Computed values

With PBE+D3(BJ), we obtain for monoclinic ordered W₀.₂₅Mo₀.₇₅SSe (Pm) (-3% biaxial strain in the (001) plane) a maximum first-shell bond length around selenium of 2.518 Å and an out-of-plane strain normal to (001) of 1.214 %. With r2SCAN+D3(BJ)-ATM, we obtain for cubic O₇Sb₂Sn₂ (Fd3̄m) a computed VBM–CBM gap of 2.39 eV. Calculations on cubic strontium titanium trioxide (+0.8% biaxial strain in the (001) plane) with DFT (LDA) yield a strain energy Es of 1.739 meV per atom and a ⟨σ∥⟩ (tension positive) of 3.299 GPa. With rigid-ion Morse (force field), we obtain for baddeleyite (zirconium(IV) oxide) (+0.75% uniaxial strain along [010]) a mean atomic volume of 11.8 Å³ per atom. When unstrained ZrO2 (P21/c) is measured, the volume is 11.74 Å³/atom (diffraction). With DFT-PBEsol, we obtain for zinc-blende AlP (F-43m) (on the lattice of GaP) a computed VBM–CBM gap of 1.49 eV. When unstrained AlP (F-43m) is measured, the band gap is 2.45 eV (300 K, indirect). Calculations on Bi8Te9 (R-3m) (-1% biaxial strain in the (0001) plane) with r2SCAN+D3(BJ) yield a unit-cell parameter a of 4.369 Å, a cell parameter along the c axis of 106.9 Å, a crystal density of 7.948 g cm⁻³, a mean nearest-neighbour (NN) spacing of 3.084 Å, a minimum first-shell distance around Te of 3.049 Å and a maximum first-shell bond length around tellurium of 3.256 Å. Experiment gives unstrained Bi8Te9 (R-3m) a = 4.41, c = 103 Å (diffraction). With DFT (LDA), we obtain for orthorhombic CoPdSi₂ (Pmc2₁) a ΔEf of -0.67 eV per atom. With DFT-PBE, we obtain for CsCl-type CuY a density of states N(E) averaged over approximately EF ± 0.2 eV of 0.601 states/eV per atom, a Fermi velocity averaged over the Fermi surface of 5.690 10⁵ m/s, a directionally averaged bare plasma frequency of 5.064 eV and a directionally averaged resistivity–mean free path product of 11.57 10⁻¹⁶ Ω m². With DFT (LDA), we obtain for tetragonal Ga₂P₃Tl (I4̄m2) a lowest Γ-point phonon frequency excluding acoustic modes (imaginary reported as negative) of 52.79 1/cm. Calculations on cubic thallium monofluoride (TlF) (Fm3̄m) with DFT-HSE06 yield a computed minimum direct band gap of 2.877 eV. With LAK, we obtain for Ta3Ge4Si2 (C2) (+1.5% shear strain between [010] and [001]) a computed VBM–CBM gap of 0.00 eV. Calculations on Ag3AsSe3 (R3c) (-2% biaxial strain in the (0001) plane) with PET-MAD-S 1.6 (machine-learned potential) yield a strain energy Es of 1.698 meV per atom and a ⟨σ∥⟩ (tension positive) of -0.497 GPa. Calculations on Co2RhNiP2 (P-62m) (at 5 GPa) with DFT-PBE (remark: doubtful) yield a density of states N(E) averaged over approximately EF ± 0.4 eV of 0.789 states/eV per atom and a spin polarization P close to the Fermi level of -30.52 %. With PBE+U, we obtain for orthorhombic Bi₂O₉PbV₂ (Cmc2₁) a ΔEf of -2.00 eV per atom. With DFT-PBE, we obtain for trigonal CoO₆Zn₅ (P3m1) a computed VBM–CBM gap of 0.00 eV. Calculations on Na2TiCl6 (Fm-3m) with DFT-PBE yield a mean high-frequency relative permittivity of 3.763, a direction-averaged n(0) of 1.940 and a linear birefringence (e-ray index minus o-ray index) of 0.000. With PW91, we obtain for body-centered cubic elemental sodium (at 6 GPa) a computed VBM–CBM gap of 0.00 eV. In the lab, Na (bcc, Im-3m) at ambient pressure shows a band gap of 0 eV (a metal, no gap). Calculations on Zr2AlC MAX phase (P63/mmc) with BLYP yield a mean atomic volume of 18.1 Å³ per atom. Calculations on monoclinic AsNb₃P₂ (Cm) with DFT-r2SCAN (remark: doubtful: the average over energy may be far from the value at the Fermi level itself, and can even change the other way) yield a density of states N(E) averaged over approximately EF ± 0.4 eV of 0.253 states/eV per atom. With PET-OMat-S (machine-learned potential), we obtain for ZB indium monoarsenide (-0.75% uniaxial strain along [111]) a strain energy Es of 0.458 meV per atom and a uniaxial stress (tension positive) of -0.641 GPa. With DFT-PBEsol, we obtain for cubic HfO₆Pb₂Ru (Fm3̄m) a mean atomic volume of 12.9 Å³ per atom. With DFT-r2SCAN, we obtain for ilmenite-type manganese metagermanate (at 10 GPa) a unit-cell parameter a of 4.953 Å, a cell parameter along the c axis of 14.04 Å, a crystal density of 5.863 g cm⁻³, a mean nearest-neighbour (NN) spacing of 1.893 Å, a minimum first-shell distance around Mn of 2.049 Å and a maximum first-shell bond length around manganese of 2.267 Å. Experimentally, MnGeO3 (ilmenite, R-3) has a = 5.015 Å (high-pressure phase). Experimentally, MnGeO3 (orthopyroxene (enstatite type), Pbca) at ambient pressure has a density of 4.777 g/cm³ (X-ray lattice constants). With DFT-PBEsol, we obtain for normal spinel manganese gallium oxide (remark: not the ground state; doubtful) a harmonic mean of the directional hole effective masses of 0.794 m₀. Calculations on delta-Al₃Ni₂ (P3̄m1) with DFT-r2SCAN yield a density of states N(E) averaged over approximately EF ± 0.2 eV of 0.234 states/eV per atom. Calculations on monoclinic Au₂Ni₄Si₇ (C2/m) with DFT-PBE yield a ΔEf of -0.34 eV per atom. With DFT (LDA), we obtain for Au2CuSn (P3m1) (at 8 GPa) a density of states N(E) averaged over approximately EF ± 0.4 eV of 0.358 states/eV per atom. Calculations on hexagonal Co2Ge (P63/mmc) with WC+SOC yield a density of states N(E) averaged over approximately EF ± 0.2 eV of 1.038 states/eV per atom. With DFT (LDA), we obtain for trigonal C₄HfSi₃ (P3m1) (remark: doubtful: it includes the strain energy of another functional's geometry) a ΔEf of -0.12 eV per atom. With AM05, we obtain for Nb3VWC5 (R3m) a mean atomic volume of 10.4 Å³ per atom. With DFT-PBEsol, we obtain for orthorhombic Cu₂FeSiTe₄ (Fmm2) (-0.8% biaxial strain in the (001) plane) a mean atomic volume of 25.2 Å³ per atom. With PET-OMAD-S (machine-learned potential), we obtain for Ga7N4As3 (R3m) a Voigt–Reuss–Hill shear modulus of 42.19 GPa, an E_VRH of 111.2 GPa, an elastic tensor component C11 of 148.2 GPa, an elastic tensor component C12 of 81.29 GPa, an elastic tensor component C13 of 60.27 GPa and an elastic tensor component C33 of 223.8 GPa. Calculations on monoclinic ordered Ga₀.₅Al₀.₅As₀.₅P₀.₅ (Cm) (+1.5% uniaxial strain along [100]) with GFN1-xTB (tight binding) yield a strain energy Es of 1.411 meV per atom and a uniaxial stress (tension positive) of 1.329 GPa.